DFT results

[hybrid DFT (HSE06)] ZnPbF6 (R-3), point defect Ga_{Zn}, 1 in every 4 substituted: calculated largest eigenvalue gap in the neighborhood of the Fermi level = 3.249 eV, calculated energy of the lowest unoccupied state relative to the highest occupied state = 0.000 eV
[DFT (PBEsol)] FrRb2Br3 (P-3m1): calculated largest eigenvalue gap in the neighborhood of the Fermi level = 4.032 eV, calculated energy of the lowest unoccupied state relative to the highest occupied state = 4.032 eV
[hybrid DFT (HSE06)] WMo3Se8 (Imm2), neutral Se vacancy (site 2 of 4), 24-atom cell: calculated largest eigenvalue gap in the neighborhood of the Fermi level = 0.625 eV, calculated energy of the lowest unoccupied state relative to the highest occupied state = 0.625 eV
[hybrid DFT (HSE06)] Na2ScCrO4 (P2/m): calculated largest eigenvalue gap in the neighborhood of the Fermi level = 4.305 eV, calculated energy of the lowest unoccupied state relative to the highest occupied state = 4.305 eV, largest atomic spin magnetic moment = 2.647 Bohr magnetons
[hybrid DFT (HSE06)] MgHN (Ama2): calculated largest eigenvalue gap in the neighborhood of the Fermi level = 3.965 eV, calculated energy of the lowest unoccupied state relative to the highest occupied state = 3.965 eV
[HSEsol] AsO2, Se substituting for O (site 1 of 3) in a sheet, 1 in 16: calculated largest eigenvalue gap in the neighborhood of the Fermi level = 4.502 eV, calculated energy of the lowest unoccupied state relative to the highest occupied state = 4.502 eV
[CAM-B3LYP] scheelite-type lutetium vanadate (I41/a): calculated largest eigenvalue gap in the neighborhood of the Fermi level = 7.355 eV, calculated energy of the lowest unoccupied state relative to the highest occupied state = 7.355 eV [experimental value: LuVO4 (I41/amd): band gap 3.8 eV (single crystal)]
[HSE06+D3(BJ)] Bi2Sb4Se3Te6 (P3m1), point defect Pb_{Bi} (next to 6 Te), 1 in every 6 substituted: calculated largest eigenvalue gap in the neighborhood of the Fermi level = 0.330 eV, calculated energy of the lowest unoccupied state relative to the highest occupied state = 0.000 eV
[hybrid DFT (HSE06)] In4Ga2AlAs7 (Cm), point defect v_{As}^0 (site 1 of 7), calculated in a cell of 42 atoms: calculated largest eigenvalue gap in the neighborhood of the Fermi level = 0.200 eV, calculated energy of the lowest unoccupied state relative to the highest occupied state = 0.000 eV
[DFT (r2SCAN)] Ga5Al2N5P2 (P1), point defect Ga_{Al}^0 (3-fold site), calculated in a cell of 28 atoms: calculated largest eigenvalue gap in the neighborhood of the Fermi level = 0.336 eV, calculated energy of the lowest unoccupied state relative to the highest occupied state = 0.336 eV
[hybrid DFT (HSE06)] Be4FeSi (F-43m), point defect Ru_{Fe}, 1 in every 8 substituted: calculated largest eigenvalue gap in the neighborhood of the Fermi level = 1.310 eV, calculated energy of the lowest unoccupied state relative to the highest occupied state = 1.310 eV
[hybrid DFT (HSE06)] Tl2Hg3Se4 (C2/c): calculated largest eigenvalue gap in the neighborhood of the Fermi level = 1.937 eV, calculated energy of the lowest unoccupied state relative to the highest occupied state = 1.937 eV [experimental value: optical gap 1.57 eV (at an unstated temperature)]
[hybrid DFT (HSE06)] Ba2VPO7 (Cm), point defect Va_{O}^0 (site 3 of 5), calculated in a cell of 33 atoms: calculated largest eigenvalue gap in the neighborhood of the Fermi level = 3.241 eV, calculated energy of the lowest unoccupied state relative to the highest occupied state = 3.241 eV
[hybrid DFT (HSE06)] MgCd5S4Te2 (P3m1): calculated largest eigenvalue gap in the neighborhood of the Fermi level = 0.790 eV, calculated energy of the lowest unoccupied state relative to the highest occupied state = 0.790 eV
[rSCAN] MgCd3Hg3S7 (Cm): calculated largest eigenvalue gap in the neighborhood of the Fermi level = 0.841 eV, calculated energy of the lowest unoccupied state relative to the highest occupied state = 0.841 eV
[DSH] TiSiC2 (P-4m2): calculated largest eigenvalue gap in the neighborhood of the Fermi level = 1.657 eV, calculated energy of the lowest unoccupied state relative to the highest occupied state = 1.657 eV
[hybrid DFT (HSE06)] SiO2 (P1), Pd substituting for Si (site 2 of 4), 1 in 8: calculated largest eigenvalue gap in the neighborhood of the Fermi level = 2.920 eV, calculated energy of the lowest unoccupied state relative to the highest occupied state = 2.343 eV [experimental value: undoped SiO2 (α-quartz, P3121): band gap 8.9 eV]
[DFT (PBEsol)] 2H-barium nickel trioxide (P63/mmc), point defect Sc_{Ba}, 1 in every 6 substituted: calculated largest eigenvalue gap in the neighborhood of the Fermi level = 0.694 eV, calculated energy of the lowest unoccupied state relative to the highest occupied state = 0.694 eV
[r2SCAN+D3(BJ)-ATM] Zn6SSe2Te3 (Cm), As substituting for Se (site 2 of 2), 1 in 4: calculated largest eigenvalue gap in the neighborhood of the Fermi level = 1.053 eV, calculated energy of the lowest unoccupied state relative to the highest occupied state = 0.000 eV
[hybrid DFT (HSE06)] c-Zr3N4 (I-43d): calculated largest eigenvalue gap in the neighborhood of the Fermi level = 1.583 eV, calculated energy of the lowest unoccupied state relative to the highest occupied state = 1.583 eV [experimental value: band gap 1.6 eV (cubic Th3P4 type, direct; spectroscopy combined with theory, soft X-ray spectroscopy)]
[BEEF-vdW] brownmillerite-type C2A, point defect Nb_{Ca}, 1 in every 8 substituted: calculated largest eigenvalue gap in the neighborhood of the Fermi level = 2.503 eV, calculated energy of the lowest unoccupied state relative to the highest occupied state = 0.897 eV
[rVV10] PbGe2Br6 (R-3m), point defect Pb_{Ge}^0, calculated in a cell of 36 atoms: calculated largest eigenvalue gap in the neighborhood of the Fermi level = 1.933 eV, calculated energy of the lowest unoccupied state relative to the highest occupied state = 1.933 eV
[hybrid DFT (HSE06)] Ga5Al2As6Sb (Cm): calculated largest eigenvalue gap in the neighborhood of the Fermi level = 0.604 eV, calculated energy of the lowest unoccupied state relative to the highest occupied state = 0.604 eV
[hybrid DFT (HSE06)] In4GaAl3Sb8 (Fmm2), point defect In_{Al}^0 (site 1 of 2), calculated in a cell of 32 atoms: calculated largest eigenvalue gap in the neighborhood of the Fermi level = 0.897 eV, calculated energy of the lowest unoccupied state relative to the highest occupied state = 0.897 eV
[r2SCAN-L] TiSi2C3 (Cm): calculated largest eigenvalue gap in the neighborhood of the Fermi level = 1.675 eV, calculated energy of the lowest unoccupied state relative to the highest occupied state = 1.675 eV
[hybrid DFT (HSE06)] HCrO2 (Pc), point defect Ni_{Cr}, 1 in every 12 substituted (remark: doubtful: a hybrid seldom loses a moment, so this one has probably kept a false state from its start): calculated largest eigenvalue gap in the neighborhood of the Fermi level = 1.757 eV, calculated energy of the lowest unoccupied state relative to the highest occupied state = 0.993 eV, total magnetic moment per cell = 0.000 Bohr magnetons, largest atomic spin magnetic moment = 2.863 Bohr magnetons [experimental value: HCrO2 (phase not stated): optical gap 3.0 eV (n-type inner layer of passive film on Cr, pH 8.5 buffer, photocurrent spectroscopy)]
[DD-r2SCANH] Na2Ba2UO2S4 (P-1): calculated largest eigenvalue gap in the neighborhood of the Fermi level = 3.146 eV, calculated energy of the lowest unoccupied state relative to the highest occupied state = 3.146 eV
[DFT (r2SCAN)] lanthanum diselenide (P21/c), point defect S_{Se} (next to 1 Se), 1 in every 16 substituted: calculated largest eigenvalue gap in the neighborhood of the Fermi level = 0.635 eV, calculated energy of the lowest unoccupied state relative to the highest occupied state = 0.635 eV [experimental value: LaSe2 (P21/c): band gap 1.06 eV (film, optical transmission)]
[hybrid DFT (HSE06)] silver metaborate (C2/m), point defect Ag_{i}^0, calculated in a cell of 32 atoms: calculated largest eigenvalue gap in the neighborhood of the Fermi level = 2.197 eV, calculated energy of the lowest unoccupied state relative to the highest occupied state = 0.000 eV
[hybrid DFT (HSE06)] Cd2ZnTe3 (P1), As substituting for Te (site 6 of 6), 1 in 12: calculated largest eigenvalue gap in the neighborhood of the Fermi level = 1.431 eV, calculated energy of the lowest unoccupied state relative to the highest occupied state = 0.000 eV
[DD-r2SCANH] BaAl2S2Se2 (Cccm), point defect P_{S}, 1 in every 8 substituted (remark: doubtful): calculated largest eigenvalue gap in the neighborhood of the Fermi level = 2.292 eV
[hybrid DFT (HSE06)] LaCu2BiO2Se2 (P4mm): calculated largest eigenvalue gap in the neighborhood of the Fermi level = 1.030 eV, calculated energy of the lowest unoccupied state relative to the highest occupied state = 1.030 eV